[r2SCAN with independent particles and HSE06's gap, at 589 nm] orthorhombic calcium titanium trioxide: refractive-index anisotropy Δn at 589 nm (when below the direct energy gap) = 0.006, real part of the refractive index at 589 nm (provided the direct gap exceeds the photon energy) = 2.32
[derived from HSE06 and from r2SCAN's bands fitted to HSE06's (with spin-orbit coupling)] Tl₃SCl (space group C2/m): theoretical band-gap energy (incl. SOC) = 0.62 eV
[r2SCAN+U] MnFeF₄ (space group P4̄m2): formation energy per atom = -2.69 eV atom⁻¹
[r²SCAN] LiPd₂H (space group P3̄m1): ρ_calc = 8.07 g cm⁻³, E_hull (compound itself excluded from the hull) = 133 meV per atom, cohesive energy of the solid = 3.23 eV atom⁻¹, N(E_F) = 0.25 per eV per atom
[r²SCAN] yttrium monoselenide (space group P6₃/mmc): V/N = 24.3 Å^3/atom [experiment: YSe (Fm-3m): volume 23.19 Å³/atom (diffraction)]
[HSE06] sinhalite (MgAlBO₄): theoretical min. direct gap = 8.44 eV
[r2SCAN+rVV10 with independent particles and r2SCAN+rVV10's gap, where absorption reaches 1 per μm] RbZnAs (space group P6₃/mmc): photon energy at which the absorption coefficient reaches 1 μm⁻¹ = 0.78 eV
[PBEsol] AgZnScS₃ (space group R3m): theoretical energy gap = 0.89 eV
[r²SCAN] YAlGe (space group Cmcm): square root of the Fermi-surface average of v_F² = 7.05 10⁵ m/s, largest plasma frequency divided by the smallest = 1.41
[derived from perturbation theory for the dielectric response (r2SCAN)] chalcopyrite lithium indium ditelluride: refractive index for light polarised along the slowest principal axis = 2.59, mean Born effective charge Z* of indium = 2.68 e
[r²SCAN] PtGe₂Se₄ (space group P2/m): V/N = 26.6 Å^3/atom
[r²SCAN] Hf2WRe2Os (space group P4/mmm): formation energy per atom = -0.44 eV atom⁻¹
[r²SCAN] Tl₂PbMo₂O₈ (space group R3̄m): theoretical energy gap = 3.60 eV
[r²SCAN] TiMo (space group Pm-3m): magnetic moment per atom = 0.00 Bohr magnetons per atom
[vdW-DF3-opt2] Ga₄As₃SCl (space group Pmn2₁): magnetic moment per atom = 0.00 Bohr magnetons per atom
[r²SCAN] Mg₃NiPt₂Sn₃ (space group P6̄2m): volume-normalized absorption cross-section of a small spherical particle in water, averaged over λ = 700–1350 nm = 5.1 μm² per μm³, volume-normalized absorption cross-section of a small spherical particle in water, averaged over λ = 400–700 nm = 16.3 μm² per μm³